AlN (110) [F-43m], 4.6 Å thin film by DFT-PBE => calculated E_g (direct) 2.127 eV; vs measured: AlN (F-43m): smallest direct gap = 5.93 eV (film, spectroscopic ellipsometry)
SiO2 (010) [Cc], 4.4 Å thin film by BLYP+D3(BJ) (remark: doubtful: it includes the strain energy of another functional's geometry) => specific surface energy 0.80 J/m^2; vs measured: SiO2 (phase not stated): mean surface energy = 0.307 J/m² (silica)
Zr2InC MAX phase [P63/mmc], Cd substituting for In, 1 in 8 by DFT-PBEsol => near-Fermi-level density of states (DOS, window half-width ≈ 0.4 eV) 0.401 states/eV per atom
MoVSTe3 [P3m1] by rVV10 => near-Fermi-level density of states (DOS, window half-width ≈ 0.4 eV) 0.353 states/eV per atom, degree of spin polarisation around E_F -15.99 %, largest on-site spin moment 0.879 μB
WN [P63/mmc], Bi_W (site 1 of 2), 6.25% Bi-doped by RPBE (remark: doubtful: differences from other cells or methods may come from unequal k-meshes, smearings or other settings) => near-Fermi-level density of states (DOS, window half-width ≈ 0.4 eV) 0.377 states/eV per atom
ordered MgSe0.25Te0.75 (010) [Cm], 9.0 Å thin film by DFT (LDA) => calculated bandgap energy 2.54 eV
GaAl2As3 [Imm2], (100) surface, 4.1 Å film by DFT-PBE => valence band maximum below the vacuum level 5.50 eV
WSiC2 [R3m], B substituting for Si, 1 in 7 by DFT (LDA) => near-Fermi-level density of states (DOS, window half-width ≈ 0.4 eV) 0.365 states/eV per atom
SnPb4S3Te2 (010) [I4mm], 12.5 Å thin film by DFT-r2SCAN => valence band maximum below the vacuum level 3.95 eV
ordered In0.5Al0.5Se, sheet by DFT-PBE => unit-cell parameter a 3.917 Å, average distance from each atom to its closest neighbor 2.580 Å, distance between the outermost atomic planes 5.157 Å, mean nearest-neighbour (NN) distance of aluminum for a coordination number of 4 2.558 Å
PbCdSe2 [P4/mmm] by optB88-vdW => near-Fermi-level density of states (DOS, window half-width ≈ 0.4 eV) 0.164 states/eV per atom, shear modulus (VRH average) 25.10 GPa, aggregate Young's modulus Y (VRH) 64.47 GPa, formation energy referenced to the Fm-3m phases of PbSe and CdSe 60.20 meV/atom, ν (Hill average) 0.284, polycrystalline longitudinal elastic wave velocity v_l 3.407 km/s
Ti2CN [Pmmn], (001) surface, 12.0 Å film by DFT-PBEsol => E_vac − E_F 3.95 eV
TiNbMo2 [Imm2], (010) surface, 4.4 Å film by DFT-PBE => E_vac − E_F 4.35 eV
Ga4InAlN6 [Cm] by r2SCAN+D3(BJ) => calculated bandgap energy 2.02 eV
ZnCdNF [P3m1] by DFT-PBEsol => unit-cell parameter a 3.392 Å, lattice parameter c 5.899 Å, volumetric mass density 5.955 g/cm3, average distance from each atom to its closest neighbor 2.090 Å, minimum distance between any two atoms 1.979 Å
R8 Si [R-3], (10-11) surface, 19.8 Å film, hydrogen-capped by DFT (LDA) => valence band maximum below the vacuum level 4.17 eV